{"formula": "Au5Sr", "sg": "P6/mmm", "xc": "PBEsol", "electron-phonon resistivity at 300 K [μΩ·cm]": 11.6}
{"formula": "CuPt2Zr", "sg": "I4/mmm", "case": "in the TiPt2Cu lattice", "xc": "PBEsol", "resistivity–mean free path product in the basal plane [10⁻¹⁶ Ω m²]": 16.66, "(ρλ)_c [10⁻¹⁶ Ω m²]": 8.099}
{"formula": "PbCd4Se5", "sg": "I-4", "xc": "PBEsol", "bulk elastic modulus [GPa]": 47}
{"formula": "Tl4HgCd3Cl4", "sg": "I-42m", "case": "(001) biaxial strain, ε = -1.2%", "xc": "r2SCAN", "strain component in the direction normal to (001) [%]": 1.193}
{"formula": "BiIn2Ni3", "sg": "P6/mmm", "xc": "HISS", "theoretical band-gap energy [eV]": 0.00}
{"formula": "Ta2NbRu6Pt3", "sg": "C2/m", "case": "at 4 GPa", "xc": "SevenNet-0 (machine-learned potential)", "wavenumber of the lowest-lying optical phonon at the Brillouin zone centre (negative if imaginary) [1/cm]": 57.63}
{"formula": "hexagonal SnMn3", "sg": "P6_3/mmc", "xc": "HSEsol", "DOS within ~0.2 eV of E_F [states/eV per atom]": 0.487, "spin polarization P close to the Fermi level [%]": -58.79, "maximum site-projected spin moment [μ_B]": 4.247, "measured": "ordered moment = 3 μB (hexagonal, AB-stacked breathing kagome, for Mn, neutron diffraction)"}
{"formula": "HgAg2GeTe4", "sg": "I-4", "case": "(001) biaxial strain, ε = +0.75%", "xc": "HSE06", "theoretical min. direct gap [eV]": 0.560, "strain energy [meV/atom]": 0.422, "average in-plane normal stress (+ tensile, − compressive) [GPa]": 0.300}